DFT results

Formula, Symmetry, Case, Theory, Calculated Eg [eV], lab value
hexagonal BaSn5(11-20) slab, #191, 5.3 Å film, DFT (PBEsol), 0.00, "bulk BaSn5 (P6/mmm): band gap = 0 eV (a metal, no gap)"
Ta2O5, Pmmn, "(010) surface, 6.5 Å film", HSE06@PBE, 3.78, Ta2O5 (phase not stated): band gap = 4.0 eV (n-type)
ZnCd3Se4, I-42m, -, r²SCAN+D4, 1.26, -
hexagonal InAlO3(10-10) slab, #194, 11.3 Å film, PBE0@PBE, 3.68, -
rhombohedral ordered Ga0.5In1.5O3, #146, -, hybrid DFT (HSE06), 2.97, -
rhombohedral AgInTe2(11-20) slab, #160, 4.4 Å film, revPBE, 0.82, "bulk AgInTe2 (chalcopyrite, I-42d): band gap = 0.96 eV"
Ge5C3, P-43m, -, PBE0, 0.00, -
orthorhombic MoPtNi, #44, -, DFT (PBEsol), 0.00, -
rhombohedral BeGeAs2(11-20) slab, #160, 9.7 Å film, DFT (PBE), 0.22, -
rhombohedral ordered LiCl0.6Br0.4(11-20) slab, #166, 5.4 Å film, hybrid DFT (HSE06), 5.38, -
orthorhombic Ru2PtNi(110) slab, #47, 6.5 Å film, optB88-vdW, 0.00, -
In2Ga3BN6, P-6, -, HSE06@PBE, 1.99, -
monoclinic YCl3, #12, "freestanding sheet, 1 layer", DFT-LDA, 4.81, -
rhombohedral InSe, #160, "freestanding sheet, 2 layers", LDA (VWN), 0.91, "InSe (gamma, layered, R3m): optical gap = 1.9 eV (few layers, 2 layers, photoluminescence)"
B1 LiCl(110) slab, -, 3.6 Å film, DFT (PBE), 5.25, "bulk LiCl (rock salt, Fm-3m): band gap = 9.4 eV (mostly low-temperature values)"
anti-CdI2-type Ti2O(10-10) slab, -, 15.5 Å film, DFT (PBEsol), 0.00, -
Ga3AsSb2, Imm2, "(100) surface, 8.6 Å film", PBE+D3(BJ), 0.69, -
ThSiO4, I41/amd, "(110) surface, 7.6 Å film", HSEsol, 5.62, -
SrHF, F-43m, -, PBE0@PBE, 6.60, -
GaAlN2, Cm, -, HSE06@PBE, 4.04, -
Janus SnSSe, P3m1, -, HSE06@PBE, 1.40, "SnSSe (alloy, P-3m1): band gap = 1.59 eV (nanostructure, diffuse reflectance)"
LiTaO3, R-3c, -, DFT (PBE), 3.21, "LiTaO3 (R3c): band gap = 4.8 eV (powder, UV-vis diffuse reflectance)"
hexagonal AlBNP, #187, -, hybrid DFT (HSE06), 0.48, -
monoclinic ScGaAl2O6, #6, -, revPBE, 3.56, -
BC2N, P2221, "(110) surface, 5.1 Å film", HSE06@PBE, 2.48, bulk BC2N (phase not stated): band gap = 2.0 eV
tetragonal ordered Sc0.5Al0.5N(110) slab, #123, 4.3 Å film, rev-vdW-DF2, 0.93, -
NaC, I41/acd, "(110) surface, 9.6 Å film", PBE+D4, 3.42, -
rhombohedral ZnInAlS4(11-20) slab, #160, 4.0 Å film, hybrid DFT (HSE06), 2.70, -
monoclinic ordered In0.8Ga0.2As0.4Sb0.6, #8, -, hybrid DFT (HSE06), 0.17, -
monoclinic Si2GeN4, #11, -, hybrid DFT (HSE06), 5.26, -
Mg3H2Cl4, -, "(100) film, about 7 Å thick (on the ordered crystal's own axes)", HSE06@PBE, 5.68, -
orthorhombic CrTaTe4, #31, "freestanding sheet, 1 layer", DFT-LDA, 0.00, -